Q: What does PET-OMat-S (machine-learned potential) give for PdNiSi₂ in Pmmn?
A: The volume is 13.1 Å³/atom.

Task: estimate the DFT (PBEsol) result for TiAu₂ in I4/mmm.
Answer: volume 16.4 Å³/atom
When it is measured, the volume is 16.74 Å³/atom (diffraction).

Q: What does DFT (PBEsol) give for ScInO₃ in R-3?
A: The volume is 12.1 Å³/atom.

Task: estimate the rev-vdW-DF2 result for Mo₃ReS₅Se₃ in Pm.
Answer: volume 18.8 Å³/atom

Q: What does PET-OMat-S (machine-learned potential) give for clinosafflorite (cobalt diarsenide)?
A: The volume is 15.7 Å³/atom.
As measured, it has a volume of 15.42 Å³/atom (diffraction).

Task: estimate the DFT (PBEsol) result for Mn2V2O7 in C2/m.
Answer: volume 12.0 Å³/atom
When it is measured, the volume is 12.85 Å³/atom (diffraction).

Q: What does SevenNet-0 (machine-learned potential) give for BiTaO₄ (bismuth orthotantalate) in I4₁/amd?
A: The volume is 16.1 Å³/atom.
As measured, BiTaO4 (Pnna) has a volume of 13.72 Å³/atom (diffraction).

Task: estimate the EAM (force field) result for Ni3Al4 in C2/m.
Answer: volume 13.9 Å³/atom

Q: What does PET-OMat-S (machine-learned potential) give for Sn3Si5 in P-43m?
A: The volume is 25.8 Å³/atom.

Q: What does MACE-MPA-0 (machine-learned potential) give for TiGeSi₂N₄O₂ in P1?
A: The volume is 13.5 Å³/atom.

Task: estimate the MACE-MPA-0 (machine-learned potential) result for Sr₄Sb₄Bi₃P in I4mm.
Answer: volume 34.9 Å³/atom

Task: estimate the r2SCAN meta-GGA result for ordered Ta₀.₅Nb₀.₅N in Pmm2.
Answer: volume 10.8 Å³/atom